Computed values

Formula; Space group; Case; Functional; Remark; Result; observed
O4SiSn; P-6m2; keeping the GeSiO4 lattice; LAK; doubtful; hole mass (harmonic mean over directions) 7.090 m_e; -
SrMg2As2; P-3m1; -; PBE; -; hole mass (harmonic mean over directions) 0.247 m_e; -
GeO4Si; P2_1; uniaxial strain ε = +1.6% along [001]; PBEsol; doubtful; hole mass (harmonic mean over directions) 2.774 m_e; -
Cd4MgSe2Te3; I-4m2; uniaxial strain ε = +1.5% along [110]; LDA; -; "hole mass (harmonic mean over directions) 0.176 m_e; energy relative to the unstrained cell 0.603 meV/atom; uniaxial stress, positive in tension 0.438 GPa"; -
BiCuOSe; P4/nmm; -; optB88-vdW; doubtful; hole mass (harmonic mean over directions) 0.600 m_e; hole mass = 0.6 m_e (powder)
RbPb2I5; I4/mcm; at 2 GPa; PBEsol; doubtful; hole mass (harmonic mean over directions) 0.915 m_e; -
InNbO2S2; P2_1; -; PBE; -; hole mass (harmonic mean over directions) 1.512 m_e; -
beta-ClCs; -; -; PBE+D3(BJ); doubtful; hole mass (harmonic mean over directions) 2.028 m_e; -
GeSi7; Cm; -; PBEsol; doubtful: the gap is so narrow that the bands may be inverted; hole mass (harmonic mean over directions) 0.241 m_e; -
Ba2O6SnZr; P4/mmm; -; PBE; doubtful; hole mass (harmonic mean over directions) 1.205 m_e; -
cubic AlLaO3; -; -; PBEsol; doubtful; hole mass (harmonic mean over directions) 0.885 m_e; -
MoS8W3; Imm2; uniaxial strain ε = +1% along [100]; PBE+D3(BJ); -; "hole mass (harmonic mean over directions) 0.645 m_e; energy relative to the unstrained cell 1.174 meV/atom; uniaxial stress, positive in tension 2.260 GPa"; -
SnSiC2; P3m1; +1.5% uniaxial strain along [1-100]; PBEsol; -; "hole mass (harmonic mean over directions) 0.466 m_e; energy relative to the unstrained cell 2.712 meV/atom; uniaxial stress, positive in tension 4.452 GPa"; -
C5Si4Sn; P3m1; -; PBE; -; hole mass (harmonic mean over directions) 0.600 m_e; -
AlO3Sc; Pm-3m; -; LAK; -; hole mass (harmonic mean over directions) 0.673 m_e; -
AlAs2In; Pmn2_1; -; SCAN; -; hole mass (harmonic mean over directions) 0.176 m_e; -